DFT results

| formula | space group | system | theory | remark | magnetic moment per atom [Bohr magnetons per atom] | expt. |
|---|---|---|---|---|---|---|
| monoclinic NiFe | P2/m | - | HSEsol | - | 1.85 | Fe0.5Ni0.5 (alloy, Fm-3m): saturation moment per atom 1.65 μB (magnetisation) |
| orthorhombic USeTe | Pnma | - | r2SCAN | - | 0.68 | saturation moment per atom 0.3 μB (PbCl2 type) |
| monoclinic WV3Se8 | Cm | - | r²SCAN+rVV10 | - | 0.22 | - |
| orthorhombic BaY2NiO5 (100) surface | Immm | film thickness 7.5 Å | HISS | not the ground state | 0.22 | - |
| monoclinic Ru2Co3 (100) surface | C2/m | film thickness 3.6 Å | PBEsol | - | 1.10 | - |
| tetragonal SrMnSi | P4/nmm | - | HSE06 | - | 1.12 | - |
| rhombohedral InCrO2 (11-20) surface | R-3m | film thickness 6.0 Å | PBEsol | - | 0.66 | - |
| tetragonal IrCo (001) surface | I4_1/amd | film thickness 5.6 Å | rVV10 | - | 0.41 | - |
| Co5Cu2 | Immm | (100) surface, 4.9 Å film | r2SCAN | - | 1.37 | - |
| cubic PuRu (110) surface | Pm-3m | film thickness 4.7 Å | r2SCAN | doubtful | 2.16 | - |
| hexagonal cesium vanadium trichloride (11-20) surface | - | film thickness 7.2 Å | HSE06 | not the ground state | 0.60 | - |
| La2NiTiO6 | P21/c | (010) surface, 5.5 Å film | r²SCAN+rVV10 | - | 0.20 | - |
| EuHg | Pm-3m | (110) surface, 8.1 Å film | r2SCAN | - | 3.64 | - |
| tetragonal Np2Pd2In (100) surface | P4/mbm | film thickness 7.5 Å | PBEsol+SOC | not the ground state | 1.47 | - |
| orthorhombic UPtGe (100) surface | Imm2 | film thickness 8.7 Å | r2SCAN | - | 0.87 | - |
| MgCd2CuO4 | Cmmm | - | PBEsol+SOC | - | 0.12 | - |
| orthorhombic FePd3Cu (100) surface | Cmcm | film thickness 5.8 Å | r2SCAN | - | 0.88 | - |
| orthorhombic LaCrSe3 | Pnma | - | HSE06 | - | 0.60 | - |
| CrAl2 | I41/amd | (001) surface, 17.3 Å film | r2SCAN | - | 1.02 | - |
| monoclinic La2MnNiO6 (010) surface | - | film thickness 8.1 Å | HSEsol | - | 0.50 | - |
| monoclinic MnAsSe4 | C2/m | two-dimensional structure, number of layers: 1 | rVV10+SOC | - | 0.38 | - |
| FeAu4 | - | (101)-oriented film, approximately 8 Å thick, {551} in cubic notation | r2SCAN | - | 0.65 | - |
| cotunnite-type manganese(II) fluoride (001) surface | Pnma | film thickness 3.4 Å | PBEsol | not the ground state | 1.67 | - |
| tetragonal Ni8Sb (100) surface | I4/mmm | film thickness 11.3 Å | HSE12s | - | 0.77 | - |
| orthorhombic Co4Ni3 (100) surface | Immm | film thickness 3.6 Å | vdW-DF-cx | - | 1.33 | - |
| hexagonal La3PuBr12 | P-6 | - | r2SCAN | - | 0.31 | - |
| WTi2O6 | - | (10-10) film, about 13 Å thick (on the ordered crystal's own axes), with Mo for the outermost Ti | HISS | - | 0.22 | - |
| orthorhombic Hf6Fe5Co (001) surface | Immm | film thickness 13.2 Å | PBEsol | - | 0.09 | - |
| orthorhombic GdSi (gadolinium monosilicide) | Pnma | (010) surface plane, film thickness 3.8 Å | PBEsol+U | - | 3.56 | - |
| rhombohedral Sc3Ti3Zn7 | R3m | - | r2SCAN | - | 0.42 | - |
| monoclinic Co2Ag3Al3 (010) surface | Cm | film thickness 7.2 Å | HSE06 | - | 0.44 | - |
| ScMn3Ni6Cu6 | R3 | - | PBEsol | - | 0.70 | - |